DFT results

Within DFT (PBEsol), Cu2YMgSi2 in P-3m1 is found to have a volume of 16.1 Å³ per atom. BaO in F-43m was studied in HSE06 hybrid DFT, where its calculated smallest direct gap equals 4.862 eV. Measurements on BaO (NaCl type, Fm-3m) find a smallest direct gap of 3.98 eV (single crystal, 2 K, direct gap at X point). Within PET-OMAD-S (machine-learned potential), YLiSTe in R-3m (remark: without LO-TO splitting) is found to have a highest zone-center phonon of 308 cm⁻¹. Al3Mn5 in Im-3m was studied in DFT (PBEsol) (remark: without LO-TO splitting), where its highest zone-center phonon equals 416 cm⁻¹. Within WC, AuBSe2 in I-42d is found to have an electron effective mass of 0.10 electron masses. Within GFN1-xTB (tight binding), Ga4P2AsSb in Pmm2 is found to have a volume of 24.3 Å³ per atom. MgZrAuPd in F-43m was studied in PBEsol+SOC, where its volume equals 17.6 Å³ per atom. Within r2SCAN meta-GGA, Ga2BAs3 in P3m1 is found to have a lowest optical phonon at the zone centre (negative if imaginary) of 61.08 cm⁻¹, a mean lattice thermal conductivity at 300 K of 25.56 W/(m K), a lattice thermal conductivity across the c axis at 300 K of 25.42 W/(m K), a lattice thermal conductivity along the c axis at 300 K of 25.84 W/(m K) and a mean lattice thermal conductivity at 300 K with a single isotope of each element of 26.18 W/(m K). ordered Cd0.5Zn0.5SiSb0.5P1.5 in P1 (external pressure of 2 GPa) was studied in DFT (PBEsol), where its volume equals 21.1 Å³ per atom. AlMn2Mo in Fm-3m ((001)-plane biaxial strain: -4.5%, cell clamped out of plane) was studied in r2SCAN meta-GGA (remark: doubtful), where its magnetic moment equals 1.27 μB per atom. Within PET-OMat-S (machine-learned potential), wolframite-type NiMoO4 in P2/c (-1.2% uniaxial strain along [100]) (remark: not the ground state) is found to have a lowest optical phonon at the zone centre (negative if imaginary) of 111.4 cm⁻¹. TiV2S4Se2 in P-3m1 was studied in rVV10, where its density of states within about 0.2 eV of the Fermi level equals 0.408 states/eV per atom, its spin polarisation near the Fermi level equals 19.78 %, its shear modulus (Hill average) equals 24.92 GPa, its Young's modulus (Hill average) equals 61.39 GPa, its elastic constant C11 equals 110.8 GPa and its elastic constant C12 equals 14.95 GPa. Within DFT (PBEsol), Zn2PdZr3 in P4mm is found to have a phonon-limited resistivity at 300 K of 66.2 μΩ cm. YC8 in P6/mmm was studied in MACE-MPA-0 (machine-learned potential), where its elastic constant C11 equals 666.6 GPa, its elastic constant C12 equals 112.7 GPa, its elastic constant C13 equals 18.25 GPa, its elastic constant C33 equals 182.4 GPa and its elastic constant C44 equals -12.40 GPa. Within DFT (PBEsol), ordered BeMgS0.5Te1.5 in P-4m2 is found to have a static dielectric constant of 10.4. Within DFT (PBEsol), SnWV6 in Pm-3 is found to have a formation energy of -0.06 eV per atom. ordered Mo2Si0.75Ge0.25 in P422 was studied in HSE06 hybrid DFT, where its density of states within about 0.4 eV of the Fermi level equals 0.587 states/eV per atom, its highest zone-centre vibration of the computed cell equals 479.2 cm⁻¹ and its energy of mixing from Mo2Si and Mo2Ge in the I4/mcm structure equals 6.522 meV/atom. Within PBEsol+D3(BJ), monoclinic InSe in C2/m is found to have a calculated band gap of 0.94 eV. In experiments on InSe (phase not stated), the band gap is 1.2 eV. Within MACE-MPA-0 (machine-learned potential), ZrIrAgIn in F-43m is found to have a formation energy of -0.35 eV per atom. NiMoHfSi2 in I-4m2 was studied in r2SCAN+rVV10, where its formation energy equals -0.43 eV per atom. Within TPSSh, h-MgO in P63/mmc (biaxial ε∥ = +1.5%, (11-20) plane) is found to have a volume of 11.2 Å³ per atom. As measured, unstrained MgO (Fm-3m) has a volume of 9.33 Å³/atom (298 K, diffraction). rhombohedral FeLaO3 (external pressure of 5 GPa) was studied in DFT-LDA, where its magnetic moment equals 0.59 μB per atom. In experiments on FeLaO3 (orthorhombic perovskite, Pnma) at ambient pressure, the saturation moment per atom is 0.0088 μB (single crystal, in a saturating field, weak ferromagnetic moment of canted antiferromagnet, bulk). Within r2SCAN meta-GGA, Sc3Se2S2 in C2/m (+1% biaxial strain in the (001) plane) is found to have a density of states within about 0.2 eV of the Fermi level of 0.301 states/eV per atom, an energy relative to the unstrained cell of 2.051 meV/atom and a mean in-plane stress, positive in tension of 1.491 GPa. SbGa3P3As in R3m was studied in r2SCAN meta-GGA, where its formation energy equals -0.21 eV per atom.